Crystal	Symmetry	System	experimental value	Functional	Remark	Result
cubic ZrO2	Fm-3m	-	ZrO2 (monoclinic, P21/c): smallest direct gap 5.3 eV (electron energy loss spectroscopy)	BEEF-vdW	-	calculated direct band gap 3.79 eV
rhombohedral Ce15B8N25	No. 167	-	-	revPBE+D3	-	spin magnetic moment of Ce 0.09 μ_B
α-CsCl	No. 221	-	static permittivity 7.2	B3LYP	-	static dielectric constant ε0 10.4
orthorhombic BaSi2O5	No. 62	-	-	r2SCANh	-	high-frequency relative permittivity 2.56
thenardite (Na2SO4)	Fddd	-	-	DFT (LDA)	-	high-frequency relative permittivity 2.34
hexagonal Laves phase YOs2	-	-	-	SCAN	-	mean atomic volume 17.5 Å^3/atom
ThOS	P4/nmm	-	-	PBE0	-	ΔEf -3.28 eV/atom
NbIr	P4/mmm	-	volume 15.67 Å³/atom (diffraction)	DFT-HSE06	-	mean atomic volume 15.6 Å^3/atom
α-WC	-	-	formation enthalpy -38 kJ/mol (298 K)	optB86b-vdW	-	ΔEf -0.23 eV/atom
cubic sodium iodide NaI	No. 225	-	volume 33.90 Å³/atom (diffraction)	AM05	-	mean atomic volume 34.5 Å^3/atom
β-GeS2	P21/c	-	volume 25.78 Å³/atom (diffraction)	DFT-PBEsol	-	mean atomic volume 26.9 Å^3/atom
MnGeP2	I-42d	-	-	vdW-DF2	-	cell parameter a 5.672 Å; lattice constant c 10.982 Å
cubic perovskite BaIrO3	-	-	volume 13.79 Å³/atom (diffraction)	PBE0	-	mean atomic volume 12.9 Å^3/atom
Zr2Ga	I4/mcm	-	formation enthalpy -0.553 eV per atom (give or take 0.022, by direct synthesis calorimetry)	B3LYP	-	ΔEf -0.45 eV/atom
tetragonal ordered In0.5Al0.5P	No. 122	-	-	vdW-DF-cx	-	ΔEf -0.40 eV/atom
spinel CdCr2O4	-	-	-	r2SCAN+U, harmonic	with Born charges and ε∞ in PBEsol+U	highest Γ-point phonon frequency including LO-TO splitting 692 cm-1
malayaite (CaSnSiO5)	-	-	-	DFT (LDA)	-	high-frequency relative permittivity 3.48
vysotskite (PdS)	No. 84	-	band gap 1.6 eV	optB86b-vdW	-	calculated band-gap energy 0.00 eV
Ba2YTaO6	Fm-3m	-	-	PBE0	-	ΔEf -3.32 eV/atom
otavite (CdCO3)	No. 167	-	a = 4.921, c = 16.297 Å (powder XRD)	DFT-r2SCAN	-	cell parameter a 4.944 Å; lattice constant c 16.293 Å
kesterite Cu2ZnGeS4	-	r2SCAN-optimized structure	band gap 2.11 eV (10 K, optical transmission)	an optimally tuned hybrid with spin-orbit coupling	-	calculated band-gap energy 2.00 eV
orthorhombic iridium selenide IrSe2	No. 62	r2SCAN-optimized structure	optical gap 1.0 eV (298 K, approximate)	r2SCAN0	-	calculated band-gap energy 1.44 eV
orthorhombic LaAu intermetallic	No. 62	-	-	B3LYP	-	ΔEf -0.98 eV/atom
trigonal manganese bromide MnBr2	No. 164	-	-	r2SCANh	in its own antiferromagnetic order	magnetization M 0.00 μ_B/atom